First-principles data

DFT (PBEsol) run on CaSnO3 (R-3), -1% biaxial strain in the (0001) plane finished: theoretical band gap = 3.21 eV; vs experiment: unstrained CaSnO3 (R-3): band gap 4.4 eV (powder, optical absorption)
HSE06 hybrid DFT run on cubic SrPdAu4 (F-43m, no. 216) (remark: doubtful: it includes the strain energy of another functional's geometry) finished: energy of formation = -0.44 eV/atom
HSE06 hybrid DFT run on orthorhombic Al4AsSb3 (Amm2, no. 38), at 3 GPa finished: theoretical smallest direct gap = 1.217 eV
HISS+SOC run on hexagonal TaRh2 (P63/mmc, no. 194) finished: density of states within about 0.2 eV of the Fermi level = 0.541 states/eV per atom
DFT (PBEsol) run on Mg3IrAu2 (P4/mmm) finished: elastic constant C33 = 122.0 GPa, elastic constant C44 = 67.48 GPa, Drude plasma energy (mean over directions) = 6.219 eV, Drude plasma energy (in the basal plane) = 5.998 eV, Drude plasma energy (along c) = 6.639 eV, resistivity times mean free path, ρλ (mean over directions) = 12.41 10⁻¹⁶ Ω m²
r2SCAN+D3(BJ) run on trigonal Sn2SiS2Se4 (P3m1, no. 156) finished: energy of formation = -0.42 eV/atom
HSE06 hybrid DFT run on orthorhombic Ba4SbCl5 (Immm, no. 71) finished: theoretical band gap = 1.97 eV
HSE12 run on tetragonal MgIn2GeN4 (I-42m, no. 121) (remark: without LO-TO splitting) finished: top optical phonon = 726 cm-1